Simulation summary

ZnZrNb2O8 in C2/c by DFT-HSE06 => computed band gap 5.23 eV
Tc2Al in I4/mmm by DFT-PBEsol => computed band gap 0.00 eV
ScInTe3 in R3m, No. 160 by DFT-HSE06 => computed band gap 0.55 eV
wolframite-type magnesium tungsten oxide in P2/c, No. 13 by TASK => computed band gap 4.28 eV; vs measured: band gap 4.06 eV (wolframite, direct, optical absorption)
GdScO3 (gadolinium scandate) in Pnma, No. 62 by DFT-HSE06 => computed band gap 6.22 eV
As2S5 (arsenic(V) sulfide) in P21/c, No. 14 by r2SCAN+rVV10 => computed band gap 1.93 eV; vs measured: As2S5 (amorphous): optical gap 2.2 eV (optical absorption edge)
SrMo3O10 in P21/c by r2SCANh => computed band gap 3.48 eV
Li2O in Fm-3m by r2SCANh => computed band gap 6.61 eV; vs measured: band gap 8.0 eV
Ba3Zn2P4 in C2/m by DFT-HSE06 => computed band gap 0.18 eV
karrooite (magnesium dititanate) in Cmcm, No. 63 by DD-r2SCANH => computed band gap 5.20 eV; vs measured: band gap 3.4 eV (pseudobrookite)
TiTaSe in P4/nmm, No. 129 by vdW-DF-cx => computed band gap 0.00 eV
Gd6WO12 in R-3, No. 148 by DFT-HSE06 => computed band gap 4.40 eV
BiInTe in Pbam, No. 55 by DFT-HSE06 => computed band gap 0.75 eV
zircon-type scandium arsenate by DD-r2SCANH with spin-orbit coupling => computed band gap 7.33 eV
Sc4GeTe4 in I4/m, No. 87 by DFT-r2SCAN => computed band gap 0.00 eV
Ge8Se7S in P-1, No. 2 by DFT-HSE06 => computed band gap 1.43 eV
Cd4TeSe2S in I-42m, No. 121 by DFT-HSE06 => computed band gap 1.56 eV
BaMnTeO6 in P312, No. 149 by DFT-HSE06 => computed band gap 4.27 eV
wurtz-stannite Ag2CdGeS4 by DFT-HSE06 => computed band gap 1.75 eV; vs measured: Ag2CdGeS4 (orthorhombic, Pna2_1, Pna21): band gap 2.32 eV
NaCuSe2 in Pnnm by r2SCANh => computed band gap 1.08 eV
NaAgGa2O4 in P-3m1 by DFT-HSE06 => computed band gap 2.84 eV
Ta4FeGe in P4/nbm, No. 125, nonmagnetic calculation by DFT-r2SCAN => computed band gap 0.00 eV
Sb4Se3S3 in R3m, No. 160 by HSE06+D3 => computed band gap 0.29 eV; vs measured: Sb4Se3S3 (alloy, Pnma): band gap 1.33 eV (nanostructure, optical absorption)
chalcopyrite zinc silicon arsenide in I-42d, No. 122 by HSE06+D3 => computed band gap 1.70 eV; vs measured: band gap 1.74 eV (chalcopyrite, 298 K, pseudodirect)